First-principles data

When intermetallic FeCoPdNi (Pmmm) (+3% uniaxial deformation along [010], cell otherwise fixed) is calculated with PBEsol, the theoretical E$_{gap}$ is 0.00 eV.
When Rb$_2$CdHfS$_4$ (rubidium cadmium hafnium sulfide) (P$\bar{6}$m2) is calculated with SCAN, the theoretical E$_{gap}$ is 0.00 eV.
When SnGeSi$_6$ (P$\bar{4}$2m) (0.5 GPa) is calculated with PBE0@PBE, the theoretical E$_{gap}$ is 1.25 eV.
We ran PBE on NaBiS$_2$ (sodium bismuth sulfide) (R$\bar{3}$m) (+2.25% isotropic strain within the (0001) plane) and found that its theoretical E$_{gap}$ is 1.28 eV. Measurements on NaBiS2 (alloy, Fm-3m) find a band gap of 1.4 eV (nanostructure, optical absorption).
We ran LAK on CSi$_3$ (R3m) and found that its theoretical E$_{gap}$ is 0.00 eV.
When 2H-SnS2 (P-3m1) is calculated with LDA, the theoretical E$_{gap}$ is 0.99 eV. As measured, it has a band gap of 2.22 eV (CdI2 type, single crystal, 300 K, indirect, allowed transitions, optical absorption).
We ran PBEsol0 on TaVO$_5$ (tantalum vanadium oxide) (Pmn2$_1$) (+3% isotropic strain within the (100) plane) and found that its theoretical E$_{gap}$ is 4.00 eV.
We ran HSE06@PBE on ZnSnO$_2$ (zinc tin oxide) (I4mm) and found that its theoretical E$_{gap}$ is 1.96 eV.
When ZrSnS$_4$ (zirconium tin sulfide) (P3m1) is calculated with rSCAN, the theoretical E$_{gap}$ is 1.24 eV.
When spinel Y$_2$CdS$_4$ (Fd$\bar{3}$m) is calculated with PBEsol, the theoretical E$_{gap}$ is 0.97 eV.
When periclase (MgO) (-1.5% [111] uniaxial strain) is calculated with LDA, the theoretical E$_{gap}$ is 5.04 eV. Experiment gives unstrained MgO (rock-salt, Fm-3m) a band gap of 7.8 eV (approximate).
We ran HSE06 on GeSi$_7$ (Cmm2) (1.5 GPa) and found that its theoretical E$_{gap}$ is 0.76 eV.
When Na$_6$PBi (P$\bar{6}$m2) (+2.25% isotropic strain within the (0001) plane) is calculated with PBEsol0, the theoretical E$_{gap}$ is 0.94 eV.
We ran LDA on hcp Fe (remark: doubtful) and found that its theoretical E$_{gap}$ is 0.00 eV. In the lab, Fe (Im-3m) shows a band gap of 0 eV (a metal, no gap).
When a two-dimensional crystal of BN is calculated with r²SCAN, the theoretical E$_{gap}$ is 5.23 eV.
When Sc3AlN4 (C2/m) is calculated with vdW-DF-cx, the theoretical E$_{gap}$ is 0.25 eV.